DFT results

compound; symmetry; system; experimental value; functional; remark; result
WBiBr; P-6m2, no. 187; -; -; LDA; -; electronic density of states near the Fermi level (within about 0.2 eV) 0.846 states/eV per atom
CuGaSTe; I212121, no. 24; -; -; HSEsol; -; theoretical bandgap 1.10 eV
YScNi2Ga10; Pmmm, no. 47; -; -; LDA; -; theoretical bandgap 0.00 eV
AgGaSSe; C2, no. 5; C2 order; -; PBE; -; CBM effective mass 0.08 m_e
rock-salt RbF; -; -; density = 3.843 g/cm³ (rock salt, 300 K, X-ray density), a = 5.63 Å (NaCl structure, x-ray diffraction); PBE; -; "theoretical density 3.666 g/cm³; average distance from each atom to its closest neighbor 2.871 Å; a-axis lattice constant 5.741 Å; average distance from the Rb site to its 6 nearest neighbors 2.871 Å"
CaC2; P-1, no. 2; started as P-1 (form 1); volume = 16.32 Å³/atom (diffraction); PBEsol; -; atomic volume 15.5 Å³/atom
CaGa2Sb2; R-3m, no. 166; -; -; PET-MAD-S 1.6 (machine-learned potential); -; wavenumber of the lowest-lying optical phonon at the Brillouin zone centre (negative if imaginary) 59.28 cm-1
cubic SrHfO3; Pm-3m, no. 221; at 4 GPa; -; PBE; doubtful; hole effective mass (harmonic mean over directions) 1.243 m_e
CoAl; P213, no. 198; -; -; r²SCAN; -; "electronic density of states near the Fermi level (within about 0.2 eV) 0.838 states/eV per atom; spin polarization near the Fermi level -32.39 %; largest local spin magnetic moment μ_spin 0.775 μB"
LaZnFeO4; R3m, no. 160; on the lattice of LuZnFeO4; -; PBEsol; -; "electronic density of states near the Fermi level (within about 0.2 eV) 0.552 states/eV per atom; spin polarization near the Fermi level -83.15 %; largest local spin magnetic moment μ_spin 2.560 μB"
Bi2MnFeO6; R3; -; -; PBEsol; -; magnetization M 0.70 μB per atom
WMoSi4; Cmme, no. 67; -; -; SCAN; -; electronic density of states near the Fermi level (within about 0.4 eV) 0.088 states/eV per atom
Cd3Se2Te; P-3m1, no. 164; -; -; PBE; -; electronic density of states near the Fermi level (within about 0.2 eV) 0.235 states/eV per atom
NiAl2; P-3m1, no. 164; +1.5% biaxial strain in the (0001) plane, other dimensions held; -; r²SCAN; -; wavenumber of the lowest-lying optical phonon at the Brillouin zone centre (negative if imaginary) 171.6 cm-1
Mo5B2Si (T2); -; -2.4% biaxial strain in the (001) plane; -; PBEsol; -; "electronic density of states near the Fermi level (within about 0.4 eV) 0.595 states/eV per atom; ΔE vs. the undeformed cell 22.30 meV atom⁻¹; average of the two in-plane principal stresses (tension taken as positive) -12.23 GPa"
HfTi3O8; P-4m2; -; -; PBEsol; -; "a-axis lattice constant 3.827 Å; c-axis length 9.793 Å; theoretical density 5.212 g/cm³; average distance from each atom to its closest neighbor 1.961 Å; shortest Hf nearest-neighbour distance 1.998 Å; maximum first-shell Hf–neighbour separation r_max 2.152 Å"
GaAl4As5; Imm2, no. 44; -; -; MACE-MPA-0+D3(BJ) (machine-learned potential); -; Debye temperature from elastic wave velocities 349.0 K
Mn2SiO4; Fd-3m; -; Mn2SiO4 (orthorhombic, Pnma): ordered moment = 5 μB (for Mn, 4.2 K); WC; not the ground state; largest local spin magnetic moment μ_spin 4.228 μB
Rb2MgC2O6; R-3m; -; -; PBEsol; -; "isotropic shear modulus μ (Hill approximation) 24.74 GPa; VRH Young's modulus 64.06 GPa; Poisson's ratio (Hill) 0.294; longitudinal acoustic velocity (polycrystalline average) 4.823 km s⁻¹; vt (polycrystal) 2.603 km s⁻¹"
FePtB; Fmmm; -; -; PBE; -; heat of formation -0.05 eV per atom
ErFe4Ge2; Pnnm; -; -; PBE; -; "a-axis lattice constant 6.603 Å; b 7.619 Å; c-axis length 4.081 Å"
Ir6TaGeSi; P-6, no. 174; -; -; LDA; doubtful: it includes the strain energy of another functional's geometry; heat of formation -0.27 eV per atom
SrCu2Ga; R-3m; +0.5% uniaxial strain along [0001]; unstrained SrCu2Ga (R-3m): volume = 20.96 Å³/atom (diffraction); PET-MAD-S 1.6 (machine-learned potential); -; atomic volume 20.8 Å³/atom
Pb2FeTaO6; Pmm2; +2% biaxial strain in the (010) plane, other dimensions held; -; PBEsol; not the ground state; magnetization M 0.45 μB per atom
AlAs; Pa-3, no. 205; -; AlAs (F-43m): volume = 22.67 Å³/atom (diffraction); GFN1-xTB (tight binding); -; atomic volume 19.4 Å³/atom
Sc2GeSiO7; Cm, no. 8; -; -; MACE-MPA-0 (machine-learned potential); -; "isotropic shear modulus μ (Hill approximation) 59.82 GPa; VRH Young's modulus 158.2 GPa; Poisson's ratio (Hill) 0.322; longitudinal acoustic velocity (polycrystalline average) 7.850 km s⁻¹; vt (polycrystal) 4.021 km s⁻¹; Debye temperature from elastic wave velocities 580.2 K"
ZrSiTe; P4/nmm, no. 129; -; -; PBE; -; electronic density of states near the Fermi level (within about 0.2 eV) 0.266 states/eV per atom
SbVSe4; P-6m2, no. 187; +3% biaxial strain in the (11-20) plane; -; PBE+D3(BJ); -; "electronic density of states near the Fermi level (within about 0.2 eV) 0.387 states/eV per atom; spin polarization near the Fermi level -10.91 %; largest local spin magnetic moment μ_spin 0.999 μB; ΔE vs. the undeformed cell 8.911 meV atom⁻¹; average of the two in-plane principal stresses (tension taken as positive) 2.039 GPa"
Sc2Y2AlN5; R3m, no. 160; +1.5% biaxial strain in the (0001) plane; -; PET-OMAD-S (machine-learned potential); -; "ΔE vs. the undeformed cell 6.824 meV atom⁻¹; average of the two in-plane principal stresses (tension taken as positive) 6.051 GPa"
TaP2; C2/m; on the lattice of MoP2; -; PBEsol; -; "average distance from each atom to its closest neighbor 2.368 Å; average distance from the Ta site to its 11 nearest neighbors 2.659 Å"
SnPI; Cm, no. 8; +3.38% shear strain between [010] and [001]; -; PET-MAD-S 1.6+D3(BJ) (machine-learned potential); -; "ΔE vs. the undeformed cell 2.044 meV atom⁻¹; shear component of the stress tensor 0.651 GPa"
SnGe3Se4; Pm; -; -; LAK; -; hole effective mass (harmonic mean over directions) 0.341 m_e